Simulation summary

[PBEsol] O4SiZr in P2: volume = 16.9 Å³/atom; vs measured: O4SiZr (I41/amd): volume = 10.95 Å³/atom (diffraction)
[PBE] HfO8Ti2Zr in I-4, +1.5% (001) biaxial strain: volume = 11.1 Å³/atom